MgSn$_3$O$_4$ (Cmcm, #63) was studied in GGA-PBEsol, where its V/N equals 17 Å³ per atom.
Li$_2$Ga$_2$SeTe$_3$ (C2, #5) was studied in revPBE0+SOC, where its V/N equals 29 Å³ per atom.
Within HSE, ordered Rb$_{0.8}$Li$_{0.2}$H (R-3m, #166) is found to have a V/N of 23 Å³ per atom.
ScAu$_5$ (P4/mmm, #123) was studied in PET-OMAD-S (machine-learned potential), where its V/N equals 17 Å³ per atom.
Li$_2$ZnSiSe$_4$ (I-4, #82) was studied in r2SCAN50, where its V/N equals 22 Å³ per atom.
Hf$_2$MnRh (P4/mmm, #123) (+1.6% [110] uniaxial strain) was studied in SevenNet-l3i5 (machine-learned potential), where its V/N equals 17 Å³ per atom.
Mg$_2$BeS$_3$ (Cc, #9) was studied in PET-OMat-S (machine-learned potential), where its V/N equals 20 Å³ per atom.
HfCuIn (P6$_3$mc, #186) was studied in PET-OMat-S (machine-learned potential), where its V/N equals 19 Å³ per atom.
Nb$_2$VCuAu (I4mm, #107) was studied in PET-OMAD-S (machine-learned potential), where its V/N equals 15 Å³ per atom.
PdNi$_2$AgSn$_2$ (Cmmm, #65) (+1.6% (100) biaxial strain) was studied in r²SCAN, where its V/N equals 18 Å³ per atom.
Within r²SCAN, Cu$_2$FeCl$_4$ (I-42m, #121) is found to have a V/N of 22 Å³ per atom.
Within r2SCAN-L, CdSnPAs (R3m) is found to have a V/N of 27 Å³ per atom.
Within r²SCAN, Fe$_2$AlB$_2$ MAB phase is found to have a V/N of 9 Å³ per atom. When Fe2AlB2 (Cmmm) is measured, the volume is 9.28 Å³/atom (diffraction).
In$_2$Ga$_4$PSb$_5$ (P3m1, #156) was studied in GGA-PBEsol, where its V/N equals 29 Å³ per atom.
CsPbBr3 (I4/mcm) (+1.6% biaxial strain in the (110) plane) was studied in GGA-PBEsol, where its V/N equals 40 Å³ per atom. In the lab, unstrained CsPbBr3 (Pnma) shows a volume of 39.66 Å³/atom (293 K, diffraction).
Within r²SCAN, LiAlSiO$_4$ (I-4, #82) is found to have a V/N of 11 Å³ per atom. Measurements on LiAlSiO4 (Pna21) find a volume of 11.54 Å³/atom (diffraction).
Within SevenNet-0 (machine-learned potential), β-Co$_2$As$_2$O$_7$ (C2/m, #12) (at 15 GPa) is found to have a V/N of 11 Å³ per atom. Experiment gives Co2As2O7 (P-1) at ambient pressure a volume of 11.81 Å³/atom (295 K, diffraction).
ThCr2Si2-type LaCo$_2$P$_2$ (I4/mmm, #139) was studied in r²SCAN, where its V/N equals 16 Å³ per atom.
AlBP$_2$ (R3m, #160) was studied in CHGNet 0.3.0 (machine-learned potential), where its V/N equals 16 Å³ per atom.
Within PET-OMat-S (machine-learned potential), Cu$_3$In$_2$GaO$_6$ (C2/m, #12) is found to have a V/N of 13 Å³ per atom.
Within PET-MAD-S 1.6 (machine-learned potential), KCaP (P4/nmm) is found to have a V/N of 27 Å³ per atom.
Within rMS-RPBEl, Cs$_6$Au$_4$BrCl (I4/mmm, #139) is found to have a V/N of 46 Å³ per atom.
Nb$_2$MoAu (Fm-3m, #225) was studied in GGA-PBEsol, where its V/N equals 17 Å³ per atom.
Ca2STe (P4/mmm) was studied in GGA-PBEsol, where its V/N equals 27 Å³ per atom.
ordered CaS$_{0.25}$Se$_{0.75}$ (Cmmm, #65) was studied in GGA-PBEsol, where its V/N equals 25 Å³ per atom.
KScPo$_2$ (P6$_3$/mmc, #194) was studied in GGA-PBEsol, where its V/N equals 34 Å³ per atom.
fluorite-type SrCl$_2$ (Fm-3m, #225) was studied in GGA-PBEsol, where its V/N equals 27 Å³ per atom. In experiments on it, the volume is 28.30 Å³/atom (diffraction).
Within r²SCAN, ordered Sc$_{0.5}$Ga$_{0.5}$N (Pmmn, #59) is found to have a V/N of 10 Å³ per atom.
Sc$_5$GaN$_6$ (P2/m, #10) was studied in GGA-PBEsol, where its V/N equals 11 Å³ per atom.
Within HSE, PbGe3O8 (R-3) is found to have a V/N of 9 Å³ per atom.
RbCrSe$_2$ (R3m, #160) was studied in HSE, where its V/N equals 25 Å³ per atom.
tetragonal perovskite CsSrCl$_3$ was studied in PBEsol+D3, where its V/N equals 34 Å³ per atom.